Calculated properties

r2SCAN+rVV10 gives LiGe<sub>2</sub>(AsO<sub>4</sub>)<sub>3</sub> (R-3c) a V/N of 12 Å3/atom.
DFT-r2SCAN gives Pt<sub>6</sub>Si<sub>5</sub> (P2<sub>1</sub>/m) a V/N of 15 Å3/atom.
r2SCAN+rVV10 gives InPS<sub>4</sub> (I-4) a V/N of 24 Å3/atom. In the lab, it shows a volume of 23.87 Å³/atom (diffraction).
r2SCAN+U predicts that PbV2O7 (P63/m) has a V/N of 18 Å3/atom.
DFT-r2SCAN gives BaSr2Mn2O6(SeO3) (P21) a V/N of 14 Å3/atom.
DFT-r2SCAN gives LiZn6Mo16TcO56 (P1) a V/N of 18 Å3/atom.
DFT-r2SCAN gives Ni<sub>3</sub>IrAs<sub>3</sub>Se<sub>5</sub> (P1) a V/N of 18 Å3/atom.
r2SCAN+rVV10 gives ScAl<sub>2</sub>Se<sub>4</sub> (R-3m) (spin-unpolarized) a V/N of 24 Å3/atom.
r2SCAN+rVV10 gives Nb<sub>3</sub>Al<sub>2</sub>C (P4<sub>1</sub>32) a V/N of 15 Å3/atom.
DFT-r2SCAN predicts that PaPt3 (Pm-3m) has a V/N of 18 Å3/atom.
DFT-r2SCAN predicts that TlCoRhO<sub>4</sub> (Pnma) has a V/N of 13 Å3/atom.
DFT-r2SCAN gives ScCoGe (Pnma) a V/N of 15 Å3/atom.
DFT-r2SCAN gives Sr<sub>5</sub>O<sub>4</sub>Te (Cmmm) a V/N of 22 Å3/atom.
r2SCAN+rVV10 predicts that mercuric fluoride (P6<sub>3</sub>mc) has a V/N of 14 Å3/atom. In the lab, HgF2 (Fm-3m) shows a volume of 14.17 Å³/atom (diffraction).
DFT-r2SCAN predicts that MnAl<sub>7</sub>Nb<sub>8</sub>O<sub>31</sub>F (Cm) has a V/N of 12 Å3/atom.
DFT-r2SCAN predicts that KZn2H5 (#62) has a V/N of 14 Å3/atom.
DFT-r2SCAN predicts that La<sub>31</sub>SnO<sub>32</sub>Se<sub>8</sub>S<sub>16</sub> (Cmm2) has a V/N of 20 Å3/atom.
DFT-r2SCAN gives MAB phase manganese aluminum boride a V/N of 10 Å3/atom. When Mn2AlB2 (Cmmm) is measured, the volume is 9.35 Å³/atom (diffraction).
DFT-r2SCAN predicts that Zr<sub>3</sub>TlC<sub>2</sub>S<sub>2</sub> (R-3m) has a V/N of 18 Å3/atom.
DFT-r2SCAN predicts that CoSi4 (P4/mmm) has a V/N of 14 Å3/atom.
r2SCAN+rVV10 gives NaBa<sub>4</sub>C<sub>12</sub>H<sub>8</sub> (P3m1) a V/N of 13 Å3/atom.
DFT-PBEsol gives PaVO<sub>5</sub> (Pbcm) a V/N of 13 Å3/atom.
r2SCAN+rVV10 gives Ca<sub>4</sub>GeI<sub>4</sub> (C2/m) a V/N of 35 Å3/atom.
HSE06+D3 predicts that NaCuMgSnS<sub>4</sub> (I-4) has a V/N of 22 Å3/atom.